Within DFT-r2SCAN, monoclinic Ca2BiScO6 in P21/c, #14 is found to have a shear modulus G of 80 GPa and an elastic modulus (E) of 204 GPa. Within strained cells' levels (r2SCAN, without spin-orbit coupling), hexagonal Sr3AsP2 in P-62m, #189 (temperature: 600, bands: hse06, carriers: holes, doping: 19) is found to have a hole deformation potential of 2.5 eV. tetragonal VMo7 in P4/mmm, #123 was studied in DFT-r2SCAN, where its heat of formation equals -0.06 eV/atom. K3In3Bi2 in Cmcm was studied in DFT-r2SCAN, where its volume per atom equals 38.5 Å³/atom. The (101) surface of HfZrO4 in P-4m2 was studied in DFT-r2SCAN, where its surface energy equals 1.29 J m⁻². Within DFT-r2SCAN, wadeite (K2ZrSi3O9) is found to have a volume per atom of 14.2 Å³/atom. Measurements on K2ZrSi3O9 (P63/m) find a volume of 14.14 Å³/atom (diffraction). Within DFT-PBEsol, the (10-13) surface of MgIr2 in P63/mmc is found to have a surface energy of 2.14 J m⁻². monoclinic Li4Ca3Si2N6 in C2/m, #12 was studied in DFT-HSE06, where its calculated band gap equals 3.52 eV. rhombohedral CdGa4Sb4S in R3m, #160 (temperature: 900, doping: 19) was studied in DFT-r2SCAN, where its calculated signed energy gap Eg including SOC (negative for overlapping bands) equals 0.17 eV. Within DFT-HSE06, MgGa2SiN4 in Pmn21 is found to have a calculated lowest direct bandgap of 4.58 eV. MnP-type NiSi in Pnma, #62 was studied in DFT-r2SCAN, where its ρ(300 K) for 8 nm × 8 nm wire from r2SCAN equals 17.0 micro-ohm cm. The (0001) surface of Gd2PtAl6Si4 in R-3m was studied in DFT-r2SCAN, where its surface energy equals 0.95 J m⁻².